CsCdTlCl6 in P312, +1.5% biaxial strain in the (0001) plane, other dimensions held | r2SCAN50+SOC | calculated Eg^dir 6.457 eV
magnesium boronitride (Mg3BN3) in No. 123, biaxial ε∥ = +1%, (001) plane | MN15-L | calculated Eg^dir 0.644 eV
Mg2Zn2SnWO8 in No. 12 | DFT-HSE06 (remark: doubtful) | calculated Eg^dir 1.292 eV
AgHg2ScSe3S in Cm | GW (G0W0 from r2SCAN) | calculated Eg^dir 1.605 eV
Ca2SnTe3 in Immm, +2% uniaxial strain along [010], other dimensions held | GLLB-SC | calculated Eg^dir 2.037 eV
NaSrSb in No. 216, constrained to the NaSrAs lattice | DFT-HSE06 | calculated Eg^dir 2.269 eV
ordered Ga0.5Al0.5As in No. 12, constrained to the GaAlP2 lattice | HLE16 | calculated Eg^dir 1.095 eV
Ca2OTe in No. 122 | DFT-HSE06 | calculated Eg^dir 3.571 eV
BeHgZnSe3 in No. 44, constrained to the BeHgZnS3 lattice | DSH | calculated Eg^dir 2.541 eV
MgZnS2 in P-4m2, -1% biaxial strain in the (001) plane | DD-r2SCANH | calculated Eg^dir 4.530 eV
stannite-type AZTS, under biaxial strain of +1% in the (110) plane, other dimensions fixed | DFT-PBEsol (remark: doubtful: the gap is so narrow that the bands may be crossed or inverted) | calculated Eg^dir 0.092 eV
ZnSnF6 in R-3, +1.5% biaxial strain in the (0001) plane | DD-RSH-CAM | calculated Eg^dir 10.77 eV
ZrSn2S3Se3 in No. 146 | rVV10 | calculated Eg^dir 0.645 eV
cadmium silicon diphosphide (CdSiP2) in No. 122 | LC-ωPBE | calculated Eg^dir 6.304 eV; vs measured: smallest direct gap 2.75 eV (chalcopyrite, 300 K, electroreflectance)
HfTi2SSe5 in No. 156, constrained to the HfSn2SSe5 lattice | rVV10 (remark: doubtful: the gap is so narrow that the bands may be crossed or inverted) | calculated Eg^dir 0.104 eV
AgCd2GaTe4 in I-42m, -0.5% biaxial strain in the (001) plane | DFT (LDA) | calculated Eg^dir 0.307 eV
Rb2H2SSe in No. 6 | revPBE0 | calculated Eg^dir 4.828 eV
NaAgTe in No. 194 | DFT (LDA) (remark: doubtful: the gap is so narrow that the bands may be crossed or inverted) | calculated Eg^dir 0.031 eV
MgHgBe2Te4 in P3m1 | rSCAN | calculated Eg^dir 1.196 eV
CaO2 in C2/c, -3% biaxial strain in the (001) plane | TASK | calculated Eg^dir 4.102 eV
K3HCl2 in No. 164, uniaxial strain ε = +0.75% along [11-20] | DFT-HSE06 | calculated Eg^dir 5.281 eV
Ba3BeN2O in No. 123 | HISS+SOC | calculated Eg^dir 1.700 eV
wurtzite boron monophosphide in No. 186, under biaxial strain of +1.5% in the (10-10) plane, other dimensions fixed | DFT-HSE06 | calculated Eg^dir 3.568 eV; vs measured: BP (F-43m): smallest direct gap 4.25 eV (film, photo- and electroreflectance)
elemental fluorine (F) in No. 176, external pressure of 2 GPa | rVV10 | calculated Eg^dir 2.699 eV